DFT results

hexagonal BiPtEu (P6$_{3}$mc) by r2SCAN → volume per atom 26 Å^3/atom
Cs2PbSn (C2/c) by r2SCAN → volume per atom 50 Å^3/atom
SmInSn$_2$ (P4/mmm) by r2SCAN → volume per atom 26 Å^3/atom
orthorhombic RuP$_{4}$ (ruthenium tetraphosphide) (C222$_{1}$) by PBE → volume per atom 16 Å^3/atom; vs expt.: RuP4 (P-1): volume = 15.44 Å³/atom (diffraction)
tetragonal Rh$_{4}$CaSrGe$_{4}$ (P4/mmm), no spin by r2SCAN → volume per atom 18 Å^3/atom
tetragonal Pt$_{5}$PdUTh (P4/mmm) by r²SCAN+rVV10 → volume per atom 18 Å^3/atom
CuNb3S6 (P6322) by r²SCAN+rVV10 → volume per atom 18 Å^3/atom
cubic IrSr$_{3}$Cl$_{3}$ (Pm$\bar{3}$m) by r2SCAN → volume per atom 30 Å^3/atom